Calculated properties

r2SCAN+rVV10 predicts that a (001)-oriented In₂TlF₇ surface (Immm) has an E_surf of 0.51 J/m². r2SCAN gives barium aluminum tantalate (P3̄m1) an average volume per atom of 13.1 Å^3/atom. r2SCAN predicts that the (001) surface of KSrSiTe3 (Cmcm) has an E_surf of 0.20 J/m². r2SCAN gives ZrGa₂Se₂S₂ (R3m) a theoretical Eg of 0.66 eV. r2SCAN+rVV10 predicts that Co3SbAs2 (Pnma) has a largest atomic magnetic moment of 0.59 Bohr magnetons, a magnetisation μ0M of 0.15 T, a modulus of the electron spin polarization P(EF) of 37 % and an energy of the lowest non-ferromagnetic order relative to the ferromagnetic state of 7 meV per magnetic atom. r2SCAN+rVV10 predicts that yttrium oxytungstate (P2₁2₁2₁) has a magnetic moment per atom of 0.00 μB per atom. r2SCAN predicts that V₂Tl₃KO₇ (P3) has a magnetic moment per atom of 0.00 μB per atom. B3LYP gives pyrite-type platinum dioxide an E_form of -0.49 eV/atom. In experiments on PtO2 (phase not stated), the formation enthalpy is -134 kJ/mol (298 K). GW (G₀W₀@r2SCAN) predicts that ZnTiMoO6 (Pbcn) (start: r²SCAN) has a theoretical Eg of 4.08 eV. r2SCAN gives Ta3V2BeSi3 (Pnma) an average volume per atom of 14.1 Å^3/atom. HSE06 gives Sn₂InCd₄Li₈SbTe₁₆ (Pm) a theoretical Eg of 0.82 eV. HSE06 predicts that TaHfYO₆ (Pna2₁) has a static εr of 22.6. r2SCAN+rVV10 predicts that Be₄ZnSe₅ (I4̄) has a magnetic moment per atom of 0.00 μB per atom. r2SCAN gives a (100)-oriented AlPdF₅ surface (C2/c) an E_surf of 0.60 J/m². r2SCAN gives Pt₁₂Ba (I4/mmm) an average volume per atom of 17.3 Å^3/atom. r2SCAN predicts that the (110) surface of Ca2ThMoO4(AsO4)(PO4) (I41md) has an E_surf of 0.76 J/m². r2SCAN predicts that Ca3MgSnTe5 (R3m) has an E_form of -1.39 eV/atom. r2SCAN predicts that a (101)-oriented Al₄CoFe₃ surface (P4/mmm) has a vacuum work function of 4.25 eV. r2SCAN predicts that Rh₂TcTi₃ (P4/mmm) has an average volume per atom of 14.7 Å^3/atom. r2SCAN gives indium monotelluride (P6̄2c) a density of 5.12 g/cm3, an E_compound − E_competing phases of 6 meV/atom and an atomization energy per atom of 2.80 eV/atom. Experimentally, InTe (tetragonal, I4/mcm) has a density of 6.29 g/cm³. r2SCAN gives Ti6Ga2O (Fm-3m) a modulus of rigidity of 60 GPa and an elastic modulus of 159 GPa. r2SCAN+rVV10 gives RhSbSe (P213) a magnetic moment per atom of 0.00 μB per atom. r2SCAN gives SrY11Zn2S10 (P4/nmm) an average volume per atom of 22.2 Å^3/atom. r2SCAN gives antiperovskite AlTi₃C an average volume per atom of 14.5 Å^3/atom. r2SCAN gives Mn₃Sb (P6₃/mmc) an incompressibility of 65 GPa. r2SCAN predicts that a (011̄2)-oriented Sc₂Ca₉O₁₂ surface (P3̄m1) has an E_surf of 1.24 J/m². r2SCAN predicts that Ta₂PbO₇ (C2/c) has a magnetic moment per atom of 0.00 μB per atom. r2SCAN+rVV10 gives ordered ZnSn₀.₅Ge₀.₅N₂ (Pmn2₁) a theoretical Eg of 1.03 eV. r2SCAN gives the (001) surface of ramsdellite TiO2 (Pnma) an ionization potential (IP) of 7.89 eV. In the lab, TiO2 (P42/mnm) shows an ionisation energy of 7.36 eV (single crystal, (001) face, photoelectron spectroscopy). r2SCAN predicts that Ga₂Ti₃N₂ (P6₃/mmc) has an incompressibility of 159 GPa. r2SCANh gives Pd₃CaO₄ (Cmmm) a theoretical minimum direct energy gap of 1.47 eV, a bandgap calculated with spin–orbit coupling (SOC) of 1.19 eV, a density of 7.26 g/cm3 and an E_compound − E_competing phases of 81 meV/atom. In experiments on Pd3CaO4 (NaPt3O4-type, Pm-3n), the band gap is 0.12 eV (optical spectroscopy). In experiments on Pd3CaO4 (cubic NaPt3O4-type, Pm-3n), the band gap is 0.25 eV (ceramic, transport measurements). r2SCAN+rVV10 predicts that NbGaGe (Fdd2) has an E_form of -0.37 eV/atom.